Computed values

formula  space group  case  method  remark  result  experiment
Cu₇Al  No. 225  aluminum-site zinc, sublattice concentration 1/4  DFT (PBEsol)  -  energy of substitution 0.50 eV  -
CoPdSi4  R-3m  neutral Si-on-Co antisite, 24-atom cell, from the pure elements  SevenNet-l3i5 (machine-learned potential)  -  ΔE_f 3.27 eV  -
Ta7NbC4  P3m1  -  r2SCAN+SOC  -  formation energy -0.73 eV/atom  -
Ru₂BiPb₃  No. 12  -  r2SCAN meta-GGA  -  Debye temperature derived from elastic moduli 196.3 K  -
WAs2  C2/m  neutral K interstitial, 36-atom cell  r2SCAN meta-GGA  -  greatest distance moved by any host atom 0.385 Å  -
CaCuAs  I41md  -  SOGGA  -  mean density of states in a window of roughly ±0.4 eV centred on E_F 0.310 states/eV per atom  -
Pt₅InGe  No. 123  -  MS-PBEl  -  mean density of states in a window of roughly ±0.4 eV centred on E_F 0.461 states/eV per atom  -
low cristobalite (SiO₂)  -  (001) facet, film 10.6 angstroms in thickness  SCAN  -  electron affinity 4.09 eV  SiO2 (amorphous): electron affinity = 0.9 eV (300 K, approximate)
Mg₃ZnO₄  No. 15  magnesium-site indium (site 2 of 2), sublattice concentration 1/12  r2SCAN meta-GGA  doubtful  energy of substitution 5.53 eV  -
SrCuBi  P-6m2  Sb substituting for Bi, 1 in 8  DFT (PBEsol)  -  mean density of states in a window of roughly ±0.4 eV centred on E_F 0.280 states/eV per atom  -
InGaCrAlO6  R3  -  r2SCAN meta-GGA  -  net magnetic moment μ 0.30 μB per atom  -
YPdTl  No. 157  neutral antisite yttrium on the palladium sublattice (next to 3 Tl and 6 Y), 27-site supercell  r2SCAN meta-GGA  -  mean density of states in a window of roughly ±0.4 eV centred on E_F 0.564 states/eV per atom  -
InAs  No. 136  -  GFN1-xTB (tight binding)  -  mean atomic volume 29.9 Å3/atom  InAs (F-43m): volume = 27.79 Å³/atom (diffraction)
Co3CSn  R-3m  -  r2SCAN meta-GGA  -  ρ 9.104 g/cm^3; nearest-neighbor distance averaged over all atoms 2.072 Å; average distance from C to its 6 nearest neighbors 1.914 Å  -
Au₅Zn₄Ge  No. 123  (110) facet, film 6.8 angstroms in thickness  DFT (PBEsol)  -  surface energy per unit area 0.84 J/m²  -
HfZrPtTe6  P3m1  neutral Te vacancy (site 4 of 6), 36-atom cell, from the pure elements  MS-PBEl  doubtful: it includes the strain energy of another functional's geometry  ΔE_f 1.57 eV  -
Al₂MnWO₈  No. 65  (010) facet, film 9.7 angstroms in thickness  r2SCAN+rVV10  -  E_vac − E_VBM 7.21 eV  -
Cs₃Cd₃SCl₅Br₃  No. 8  distant dopant pair  r2SCAN meta-GGA  -  closest separation of the S atom pair 5.299 Å  -
BeZn₂SSe₂  No. 44  (100) facet, film 3.8 angstroms in thickness  HSE06 hybrid DFT  -  electron affinity 2.64 eV  -
ZrCuGa  Pnma  (100) surface, 6.5 Å film  HSE06 hybrid DFT  -  computed band gap 0.00 eV  -
Sn₃PbSe₂Te₂  No. 44  -  HSE06 hybrid DFT  doubtful: it includes the strain energy of another functional's geometry  mixing enthalpy with respect to I41/amd Pb₂SeTe and I41/amd Sn₂SeTe 1.643 meV atom⁻¹  -
MgC₂  No. 136  (110) facet, film 8.3 angstroms in thickness  DFT (PBEsol)  -  E_vac − E_VBM 6.28 eV  -
HfZrCN  No. 119  -  DFT-LDA  -  mean density of states in a window of roughly ±0.2 eV centred on E_F 0.234 states/eV per atom  -
Nb₂TiVS₅O₃  No. 8  -  SCAN  -  mean density of states in a window of roughly ±0.4 eV centred on E_F 0.247 states/eV per atom; spin polarization near the Fermi level 43.17 %; highest spin magnetic moment among all atomic sites 1.776 Bohr magnetons  -